CsAg3Se2 (C2/m): theory against experiment

Volume: calculated: DFT-HSE06 27 Å³/atom; the RPA on the volume (on r2SCAN's orbitals) 25.65 Å³/atom; DFT-r2SCAN 26.45 Å³/atom; CHGNet 0.3.0 (machine-learned potential) 27.46 Å³/atom; DFT-PBEsol 24.96 Å³/atom; PET-OMat-S (machine-learned potential) 27.23 Å³/atom; r2SCAN+rVV10 25.58 Å³/atom; r2SCANh 26.51 Å³/atom; DFT-PBE 27.18 Å³/atom | experiment: 26.02 Å³/atom (diffraction)